{"compound": "orthorhombic intermetallic Co4Ni", "space_group": "#71", "system": "-1% (100) biaxial strain", "method": "PET-OMat-S (machine-learned potential)", "volume per atom [A^3/atom]": 11}
{"compound": "trigonal ordered MgS0.625Se0.25Te0.125", "space_group": "#156", "method": "sX-LDA", "calculated E_g^dir [eV]": 1.478}
{"compound": "AlFeO3", "space_group": "R3c", "method": "GGA-PBEsol", "remark": "not the ground state", "ΔH_f [eV per atom]": -2.1}
{"compound": "orthorhombic Au2ZnGeS4", "space_group": "#31", "method": "DFT-LDA", "remark": "doubtful", "harmonic mean of the directional hole effective masses [m₀]": 0.837}
{"compound": "monoclinic C2H6Hg", "space_group": "#14", "method": "DFT-LDA", "conduction-band effective mass [m₀]": 0.86}
{"compound": "trigonal intermetallic Co3CuAl2", "space_group": "#156", "method": "PBEsol+DMFT", "largest long-lived d-shell local moment in the paramagnetic state [μB]": 0.552, "largest instantaneous d-shell magnetic moment [μB]": 1.518, "m*/m_band": 1.841}
{"compound": "orthorhombic intermetallic Hf2RuPt", "space_group": "#47", "method": "r²SCAN", "mass per unit volume [g/cm³]": 15.54, "average nearest-neighbour interatomic distance [Å]": 2.830, "a-axis length [Å]": 3.247, "b-axis length [Å]": 4.636, "unit cell dimension c [Å]": 4.638, "average Hf-site bond length (12 nearest neighbors) [Å]": 2.975}
{"compound": "V3Ir2", "space_group": "P4/mmm", "method": "GGA-PBEsol", "density of states within about 0.2 eV of the Fermi energy [states/eV per atom]": 0.978}
{"compound": "I2Br", "space_group": "C2", "system": "+1% uniaxial strain along [100], other dimensions held", "method": "rev-vdW-DF2", "conduction-band effective mass [m₀]": 0.71}
{"compound": "tetragonal intermetallic Hf5Ni3", "space_group": "#123", "method": "r²SCAN", "volume per atom [A^3/atom]": 17}
{"compound": "rhombohedral AgIn2F7 (silver indium fluoride)", "space_group": "#166", "method": "GGA-PBEsol", "remark": "doubtful: two programs disagree under PBEsol", "calculated band gap [eV]": 0.4}
{"compound": "Hf3SnSe7Te", "space_group": "P3m1", "method": "HSE", "calculated band gap [eV]": 0.0}
{"compound": "rhombohedral InGa2BP4", "space_group": "#160", "method": "r²SCAN", "a-axis length [Å]": 3.781, "unit cell dimension c [Å]": 37.61, "mass per unit volume [g/cm³]": 4.161, "average nearest-neighbour interatomic distance [Å]": 2.243}
{"compound": "K5CuAs2", "space_group": "R-3m", "method": "MACE-MPA-0 (machine-learned potential)", "elastic stiffness c44 [GPa]": 3.18, "polycrystalline Poisson's ratio ν (Hill average)": 0.321, "polycrystalline P-wave velocity [km s⁻¹]": 2.889, "polycrystalline transverse sound velocity [km s⁻¹]": 1.483, "elastic-constant Debye temperature T_D [K]": 156.6}
{"compound": "orthorhombic intermetallic SrAuIn", "space_group": "#62", "system": "(001) plane strained biaxially by +2.25%, remaining dimensions unchanged", "method": "MS-PBEl", "density of states within about 0.4 eV of the Fermi energy [states/eV per atom]": 0.503}
{"compound": "Ag2CO3", "space_group": "P21/m", "system": "-0.75% uniaxial strain along [100]", "method": "LAK", "calculated band gap [eV]": 0.9, "experiment": "unstrained Ag2CO3 (monoclinic, P21/m): band gap 2.36 eV (powder, UV-vis diffuse reflectance)"}
{"compound": "tetragonal intermetallic Sc2Rh4CdAl", "space_group": "#123", "system": "constrained to the Sc2Rh4TlAl lattice", "method": "rSCAN", "density of states within about 0.2 eV of the Fermi energy [states/eV per atom]": 0.311}
{"compound": "tetragonal intermetallic CrPt4Pd3", "space_group": "#139", "method": "DFT-LDA", "remark": "doubtful: it includes the strain energy of another functional's geometry", "ΔH_f [eV per atom]": -0.1}
{"compound": "O", "space_group": "P42/mnm", "system": "at 4 GPa", "method": "HSE06+D3(BJ)", "largest local magnetic moment (spin contribution) [μB]": 0.833}
{"compound": "tetragonal ordered Rb0.5K0.5CuC2", "space_group": "#115", "system": "at p = 6 GPa", "method": "DFT-LDA", "harmonic mean of the directional hole effective masses [m₀]": 2.713}
{"compound": "hexagonal KVSe2 (potassium vanadium selenide)", "space_group": "#194", "system": "constrained to the KNbSe2 lattice", "method": "GGA-PBEsol", "bulk modulus [GPa]": 45}
{"compound": "CdTe", "space_group": "P42/mnm", "system": "+3.38% shear strain between [001] and [110]", "method": "DD-RSH-CAM", "calculated band gap [eV]": 1.7, "experiment": "unstrained CdTe (F-43m): band gap 1.44 eV"}
{"compound": "tetragonal intermetallic Nb5Ir4Pd", "space_group": "#123", "system": "+2% [001] uniaxial strain, lateral dimensions fixed", "method": "MS0", "density of states within about 0.2 eV of the Fermi energy [states/eV per atom]": 0.822}
{"compound": "Ca4TiSiO8", "space_group": "Cmmm", "method": "rigid-ion Morse (force field)", "remark": "without LO-TO splitting", "top zone-centre optical mode [cm^-1]": 959}